CdAl2Se4 (Fd-3m) was studied in hybrid DFT (HSE06), where its calculated band gap E_g equals 2.25 eV. Experiment gives CdAl2Se4 (I-4) a band gap of 3.08 eV (13 K, optical energy gap). Within DFT (PBE), Sn2Si (Imma) (uniaxially strained by +1% along [010]) is found to have a volume of 30.7 Å³/atom. LaPbAlNbO6 (P4/nmm) was studied in optB86b-vdW, where its DOS near E_F (about ±0.4 eV) equals 0.259 states/eV per atom. Within DFT (r2SCAN), BaSrTi2O6 (P4mm) is found to have a volume of 12.4 Å³/atom. YV4Mn3O12 (C2/m) was studied in DFT (r2SCAN), where its largest local magnetic moment (spin contribution) equals 4.440 μ_B. Within DFT (PBEsol), Ga4PAsSb2 (Cm) (+0.8% biaxial strain in the (001) plane) is found to have an E_strained − E_unstrained of 1.142 meV atom⁻¹ and a mean biaxial stress (tension positive) of 0.916 GPa. Within DFT (PBE), a sheet of TiSnSSe3 (-2% uniaxial strain along a shortest lattice vector) is found to have a lateral strain ε_lat (in-plane) of 0.940 %. A sheet of SnBiSbSe4 was studied in hybrid DFT (HSE06) (remark: doubtful), where its electron affinity equals 4.92 eV. In2GeSiO7 (Cm) (under biaxial strain of -0.75% in the (001) plane) was studied in DFT (PBEsol), where its m_h* (harmonic average over directions) equals 2.041 m₀, its E_strained − E_unstrained equals 0.762 meV atom⁻¹ and its mean biaxial stress (tension positive) equals -1.163 GPa. Within GW (G₀W₀@PBEsol), 4H-SiC (P63mc) (under 5 GPa) is found to have a calculated min. direct gap of 4.357 eV. Experimentally, SiC (cubic, F-43m) at ambient pressure has a smallest direct gap of 6.0 eV (300 K). Within DFT (PBEsol), CuAu-ordered GaAlN2 (P-4m2) (+1.5% shear strain between [110] and [001]) is found to have a minimum optical phonon frequency ω_min at the Γ point (imaginary modes negative) of 251.4 cm-1 and an average ε_∞ of 5.188. In the lab, Al0.5Ga0.5N (alloy, P63mc) shows an electronic permittivity of 4.4 (film, in the basal plane, infrared ellipsometry). Within HSE06@PBE, CdHgS2 (P3m1) is found to have a calculated band gap E_g of 1.14 eV. KBr (Fm-3m) (lattice fixed to that of KCl) was studied in optB88-vdW, where its calculated band gap E_g equals 5.09 eV. As measured, unstrained KBr (Fm-3m) has a band gap of 7.4 eV. Within DFT (PBEsol), KS (P63/mmc) is found to have a mass density of 2.021 g/cm³, a mean nearest-neighbour distance of 2.670 Å, an a-axis length of 5.023 Å, a unit-cell edge length c of 10.70 Å and a K-site bond length averaged over the 6 nearest neighbours of 3.203 Å. As measured, KS (P-62m) has a density of 1.97 g/cm³. Within SevenNet-l3i5 (machine-learned potential), MgCo6Ge6 (P6/mmm) is found to have a volume of 13.2 Å³/atom. When it is measured, the volume is 13.27 Å³/atom (diffraction). HfZr3C3N (R3m) (under biaxial strain of +2.4% in the (0001) plane) was studied in PET-OMAD-S (machine-learned potential), where its volume equals 12.8 Å³/atom. Within hybrid DFT (HSE06), SiGe (Pm) is found to have a calculated band gap E_g of 0.86 eV. In the lab, Si0.5Ge0.5 (alloy, amorphous) shows an optical gap of 1.43 eV (film, hydrogenated a-Si,Ge:H, about 50 at.% Ge, magnetron sputtered, Tauc plot). Ta3NbAs3P (C2) (under biaxial strain of +2.4% in the (001) plane) was studied in SCAN, where its E_strained − E_unstrained equals 24.01 meV atom⁻¹ and its mean biaxial stress (tension positive) equals 9.210 GPa. L12 Ni3Au was studied in DFT (r2SCAN), where its bulk modulus B equals 199 GPa. HfMo3Te8 (Pm) was studied in rVV10, where its volume equals 27.2 Å³/atom. Within DFT (PBEsol), VWGe2Si2 (P4/mmm) (under biaxial strain of +2% in the (001) plane) is found to have a DOS near E_F (about ±0.2 eV) of 0.355 states/eV per atom, an E_strained − E_unstrained of 12.88 meV atom⁻¹ and a mean biaxial stress (tension positive) of 7.616 GPa. Within DFT (PBEsol), BaGe4 (I4/mmm) is found to have a DOS near E_F (about ±0.2 eV) of 0.406 states/eV per atom and a temperature of fusion (T_fus) of 864.0 K. InGa2SbN4 (P-42m) was studied in DFT (r2SCAN), where its calculated band gap E_g equals 0.00 eV. monoclinic Li2SO4 was studied in DFT (r2SCAN), where its volume equals 11.7 Å³/atom. Experiment gives it a volume of 11.70 Å³/atom (diffraction).